First-principles data

boron phosphide [Fm-3m]; MACE-MPA-0 (machine-learned potential); atomic volume 10.3 Å^3/atom; vs lab value: BP (F-43m): volume 11.68 Å³/atom (diffraction)
MgAl [R-3m], Sn substituting for Al, 1 in 16; r2SCAN; electronic density of states near the Fermi level (within about 0.4 eV) 0.414 states/eV per atom
scheelite-type lead tungstate, chlorine substitutional on oxygen, 1/16 substitution; PBEsol; calculated largest energy gap near the Fermi level 2.435 eV; calculated electronic gap between occupied and empty levels 0.342 eV; vs lab value: undoped PbWO4 (I41/a): optical gap 4.3 eV (exciton peak from polarized reflectivity)
HfZrSiGe [Pmn2_1], (1 0 0) slab, 3.8 Å thick film; PBEsol; calculated band gap Eg 0.00 eV
BaZrO3 [P4/mmm], neutral Ba vacancy, under +1.5% of biaxial strain in the (001) plane, 30-atom cell; AM05 (remark: doubtful: the moment doesn't fit the electron count, so bands are partly filled on this k-mesh); net spin magnetization integrated over the cell 1.869 μ_B; highest spin magnetic moment among all atomic sites 0.132 μ_B
Al3P2As [I-4m2], (1 0 0) slab, 5.9 Å thick film; PBE; electron affinity χ 5.11 eV
LaYAl2O6 [R32], neutral aluminum vacancy defect, periodic cell with 40 atoms; PW91; net spin magnetization integrated over the cell 2.994 μ_B; highest spin magnetic moment among all atomic sites 0.415 μ_B
hexagonal diamond Sn [P63/mmc], (10-10) surface, 8.0 Å film, hydrogen-capped; PET-MAD-S 1.6 (machine-learned potential); surface energy referenced to the bulk and molecular H2 0.496 J/m²
tin disulfide [I-42d]; PBE; calculated band gap Eg 1.72 eV; vs lab value: SnS2 (P-3m1): band gap 2.22 eV (single crystal, n-type, grown by chlorine vapor transport)
fcc Ca [Fm-3m], (110) surface, 17.4 Å film; PBEsol (remark: doubtful); average nearest-neighbor distance 3.814 Å; minimum atomic pair distance r_min 3.790 Å
CdHgSSe [R3m]; PBEsol; cell length a 4.237 Å; c 20.72 Å; calculated density 6.557 g/cc; average nearest-neighbor distance 2.561 Å; minimum atomic pair distance r_min 2.527 Å
TaWSe4 [P-6m2], P substituting for Se (next to 3 W), 1 in 16; PBE+D3(BJ); cell length a 3.354 Å; c 12.55 Å; mean distance between the dopant and its 3 nearest neighbours 2.420 Å; change in average atomic volume -1.031 %